{"formula": "Ge4Se3Te", "sg": "Pm", "xc": "r²SCAN+rVV10", "d_min(Te–first shell) [Å]": 2.720, "longest center-to-vertex distance in the Te coordination polyhedron [Å]": 2.775}
{"formula": "InGa5N6", "sg": "Cm", "case": "-1% biaxial strain in the (001) plane", "xc": "GFN1-xTB (tight binding)", "strain energy [meV/atom]": 1.378, "mean in-plane normal stress in the tension-positive convention [GPa]": -1.643}
{"formula": "MoWSe2Te2", "sg": "P-6m2", "case": "-0.5% equibiaxial strain in (0001)", "xc": "r²SCAN+D3(BJ)", "strain perpendicular to the (0001) plane [%]": 0.234}
{"formula": "barium yttrium ruthenium oxide (Ba2YRuO6)", "sg": "Fm-3m", "xc": "SevenNet-0 (machine-learned potential)", "E_form [eV/atom]": -2.47}
{"formula": "Mg4SeTe3", "sg": "P-4m2", "case": "+1.5% equibiaxial strain in (100)", "xc": "PBE", "lowest ω_opt(Γ) (< 0 if imaginary) [cm⁻¹]": 55.42}
{"formula": "Li2CuS2", "sg": "P-4m2", "case": "P-4m2 order with 33% unlike pairs", "xc": "PBE", "a-axis lattice constant [Å]": 3.922, "unit cell dimension c [Å]": 5.399, "theoretical density [g/cm³]": 2.830, "avg. NN distance rNN [Å]": 2.372}
{"formula": "Ag2NaSbS4", "sg": "I-42m", "xc": "WC", "calculated Eg (direct) [eV]": 0.593}
{"formula": "rhombohedral lanthanum gallium oxide", "sg": "R-3c", "case": "R3c symmetry prior to optimization", "xc": "vdW-DF-cx", "cell volume per atom [A^3/atom]": 11.9, "measured": "volume 11.91 Å³/atom (diffraction)"}
{"formula": "In4CdZnO8", "sg": "F-43m", "xc": "HSE06@PBE", "calculated Eg (direct) [eV]": 2.503}
{"formula": "AgTa", "sg": "P4/nmm", "case": "keeping the ZrAg lattice", "xc": "PET-OMAD-S (machine-learned potential)", "lowest ω_opt(Γ) (< 0 if imaginary) [cm⁻¹]": 91.17}
{"formula": "ReVSe4", "case": "2D form", "xc": "PBEsol", "ionization energy [eV]": 5.20}
{"formula": "HfNi2Sb", "sg": "P63/mmc", "xc": "PBE", "a-axis lattice constant [Å]": 4.217, "unit cell dimension c [Å]": 8.268, "theoretical density [g/cm³]": 10.89, "avg. NN distance rNN [Å]": 2.591, "d_min(Hf–first shell) [Å]": 2.743, "longest center-to-vertex distance in the Hf coordination polyhedron [Å]": 3.194}
{"formula": "AlCu2Ag", "sg": "F-43m", "xc": "PET-MAD-S 1.6 (machine-learned potential)", "E_form [eV/atom]": -0.05}
{"formula": "HfZr2O6", "sg": "Immm", "xc": "SevenNet-l3i5 (machine-learned potential)", "cell volume per atom [A^3/atom]": 11.2}
{"formula": "Cd3BeS2Se2", "sg": "P3m1", "case": "+1% (11-20) biaxial strain, out-of-plane dimension fixed", "xc": "HSE06@PBE", "calculated band gap [eV]": 1.70}
{"formula": "Ni2PtFe2", "sg": "Cm", "case": "+3% equibiaxial strain in (001)", "xc": "PBEsol", "a-axis lattice constant [Å]": 8.676, "lattice constant b [Å]": 2.682, "unit cell dimension c [Å]": 6.282, "theoretical density [g/cm³]": 11.70, "avg. NN distance rNN [Å]": 2.475, "d_min(Ni–first shell) [Å]": 2.434}
{"formula": "CsMnAsO4", "sg": "Pnma", "xc": "PBE+U", "net magnetic moment μ [μB per atom]": 0.00}
{"formula": "LaCeMg2", "sg": "Fm-3m", "case": "-0.5% equibiaxial strain in (001)", "xc": "PBEsol", "mean Fermi velocity ⟨vF⟩ [10⁵ m/s]": 1.133, "largest single-site spin moment (m_max) [Bohr magnetons]": 0.784, "strain energy [meV/atom]": 0.190, "mean in-plane normal stress in the tension-positive convention [GPa]": -0.193}
{"formula": "In4P2AsSb", "sg": "Cm", "xc": "PBEsol", "remark": "without LO-TO splitting", "ω_max(Γ) [cm⁻¹]": 310}
{"formula": "Lu2AlAs3", "sg": "P-6m2", "xc": "r2SCAN", "remark": "doubtful: it includes the strain energy of another functional's geometry", "E_form [eV/atom]": -1.06}
{"formula": "YLiNCl", "sg": "R3m", "xc": "PET-OMat-S+D3(BJ) (machine-learned potential)", "lowest ω_opt(Γ) (< 0 if imaginary) [cm⁻¹]": 120.1}
{"formula": "AlPd2Ir2As", "sg": "P4mm", "xc": "PBE", "DOS near EF (about ±0.2 eV) [states/eV per atom]": 0.560}
{"formula": "Co3Eu3Sb4", "sg": "I-43d", "xc": "PBE+U", "a-axis lattice constant [Å]": 9.799}
{"formula": "Bi3Cu2Au", "sg": "P-3m1", "xc": "PBE", "calculated band gap [eV]": 0.00}
{"formula": "MgGe2PbO5", "sg": "P3m1", "case": "under an applied pressure of 0.5 GPa", "xc": "r²SCAN+rVV10", "remark": "doubtful: it relaxed to a cell whose proportions differ from the given one's by over 8%", "calculated Eg (direct) [eV]": 0.387}
{"formula": "VHfB2", "sg": "Pmn2_1", "xc": "LDA", "remark": "doubtful: it includes the strain energy of another functional's geometry", "E_form [eV/atom]": -0.75}
{"formula": "TiNiO2Br2", "case": "2D form", "xc": "PBE", "remark": "doubtful", "ionization energy [eV]": 6.04}
{"formula": "Zn2SeTe", "sg": "R3m", "xc": "r2SCAN", "cell volume per atom [A^3/atom]": 25.6}
{"formula": "caesium graphite (CsC8)", "sg": "P6/mmm", "xc": "LDA", "DOS near EF (about ±0.2 eV) [states/eV per atom]": 0.222}
{"formula": "ZrHfSe3O3", "sg": "Pm", "xc": "PBE+D3(BJ)", "remark": "doubtful: the gap is so narrow that the bands may be crossed or inverted", "calculated Eg (direct) [eV]": 0.055}
{"formula": "Al3GaP4", "sg": "P-43m", "case": "-0.8% biaxial strain in the (111) plane", "xc": "PBE", "me* [mₑ]": 0.64}
{"formula": "Pd9PtFeMn", "sg": "P3m1", "xc": "PET-OMat-S (machine-learned potential)", "remark": "without LO-TO splitting", "ω_max(Γ) [cm⁻¹]": 218}